Cs2SrCaBi2 [Pmc2_1, no. 26] by r²SCAN+rVV10 => volume per atom 43 Å³/atom
Pb2GeS4 [P2_1/c, no. 14] by r²SCAN+rVV10 => volume per atom 25 Å³/atom [experimental value: volume = 25.22 Å³/atom (diffraction)]
Sc2BrCl2 [C2/m, no. 12] by HSEsol => volume per atom 25 Å³/atom
12R-BaFeO3 [R-3m, no. 166] by r²SCAN => volume per atom 13 Å³/atom [experimental value: BaFeO3 (R3m): volume = 13.08 Å³/atom (293 K, diffraction)]
Ba2Ni3Te2O12 [R3] by r²SCAN+U => volume per atom 14 Å³/atom
Rb2TlSbI6 [R3, no. 146] by r²SCAN => volume per atom 49 Å³/atom
CsSr2Cl5 [I4/mcm, no. 140] by r²SCAN+rVV10 => volume per atom 30 Å³/atom
SrCaSi2N4 [P2_1, no. 4] by r²SCAN => volume per atom 13 Å³/atom
V2Co3NiSi2 [Pn-3m, no. 224] by r²SCAN => volume per atom 11 Å³/atom
LiAlS2 [P2_12_12_1, no. 19] by r²SCAN => volume per atom 20 Å³/atom
K2Pb2O3 [I2_13, no. 199] by r²SCAN => volume per atom 22 Å³/atom [experimental value: volume = 21.31 Å³/atom (diffraction)]
Ra3BaSi2O4 [P2_1/m, no. 11] by r²SCAN => volume per atom 24 Å³/atom
Hf5N4S4 [P2/m, no. 10] by HSE06 => volume per atom 16 Å³/atom
ScMg2Si2 [P4/mmm, no. 123] by r²SCAN => volume per atom 19 Å³/atom
NaLi3(SO4)2 [P1, no. 1] by HSE06 => volume per atom 13 Å³/atom
SrFeO2F [Ima2, no. 46] by r²SCAN => volume per atom 12 Å³/atom
CsFeO2 [I-42d, no. 122] by PBE+U => volume per atom 19 Å³/atom
K3Fe4Au3O6 [C2] by r²SCAN => volume per atom 17 Å³/atom
FeRh2 [I4/mmm, no. 139] by r²SCAN => volume per atom 14 Å³/atom
Pb5Ta2O8I4 [P1] by r²SCAN+rVV10 => volume per atom 23 Å³/atom
CuFe2Se4 [Pban, no. 50] by r²SCAN+rVV10 => volume per atom 23 Å³/atom
Tl2AgFeF6 [Fm-3m, no. 225] by r²SCAN+rVV10 => volume per atom 16 Å³/atom
CdB2O4 [C2] by HSE06 => volume per atom 11 Å³/atom
TlBiP2S6 [P2_1, no. 4] by PBE => volume per atom 26 Å³/atom [experimental value: volume = 23.81 Å³/atom (273 K, diffraction)]
Li3W2N4 [R-3m] by r²SCAN => volume per atom 10 Å³/atom
Ge5As2Te [Imm2, no. 44] by r²SCAN+rVV10 => volume per atom 25 Å³/atom
Zr5Rh2In4 [Pbam, no. 55] by r²SCAN => volume per atom 21 Å³/atom [experimental value: volume = 20.23 Å³/atom (diffraction)]
ReGaSi [P4/mmm, no. 123] by r²SCAN => volume per atom 14 Å³/atom
TaFeCoGe [F-43m, no. 216] by r²SCAN => volume per atom 13 Å³/atom
KNaCuAs [Amm2, no. 38] by r²SCAN => volume per atom 25 Å³/atom
RaRuPdSb2 [P4/nmm, no. 129] by r²SCAN => volume per atom 26 Å³/atom
Cs2BaCaSb2 [P4/nmm, no. 129] by r²SCAN+rVV10 => volume per atom 47 Å³/atom